DFT results

* orthorhombic InS in Pnnm, orthorhombic, +1% (001) biaxial strain: B1WC computed direct band gap 2.572 eV [lab value: unstrained InS (orthorhombic, Pnnm): smallest direct gap = 2.58 eV (single crystal, 10 K, optical absorption)]
* orthorhombic InAlPSb in Pmm2, orthorhombic: B3PW91 computed direct band gap 1.245 eV
* tetragonal Be₂SeTe in I4̄2d, tetragonal: PBE0 computed direct band gap 3.618 eV
* wurtzite GaN, sheared by +6.75% between the [112̄0] and [11̄00] axes: mBJ computed direct band gap 2.905 eV [lab value: unstrained GaN (wurtzite, P63mc): band gap = 3.4 eV (at Γ)]
* Cd4Zn2Se2Te3S in P1, +2% biaxial strain in the (100) plane: DFT-r2SCAN computed direct band gap 1.200 eV
* CsKPdGe2 in P-6m2, -1% biaxial strain in the (10-10) plane: SCAN computed direct band gap 0.505 eV
* tetragonal Rb₃VO₄ in I4̄2m, tetragonal: DFT-HSE06 computed direct band gap 4.817 eV
* CsGaS₂-mC16: DFT-PBEsol computed direct band gap 3.175 eV
* monoclinic Rb₂I₂BrCl in Cm, monoclinic, sheared by +1.12% between the [001] and [010] axes: MS2 computed direct band gap 2.497 eV
* BAs in R-3m, on the lattice of BP: r2SCAN+D3(BJ) computed direct band gap 2.759 eV [lab value: unstrained BAs (F-43m): smallest direct gap = 4.12 eV (298 K, ellipsometry)]
* BaAl2O4 in P6322, +1.8% shear strain between [1-100] and [0001]: DFT-HSE06 computed direct band gap 5.793 eV [lab value: BaAl2O4 (P63): optical gap = 6.5 eV (roughly, at 10 K, by ultraviolet excitation spectroscopy, on a powder)]
* GaAl3N4 in P-4m2, -1% biaxial strain in the (100) plane: evGW0@PBEsol computed direct band gap 4.827 eV [lab value: Al0.75Ga0.25N (alloy, wurtzite, P63mc): band gap = 5.25 eV (film, 300 K, deep-UV photoluminescence)]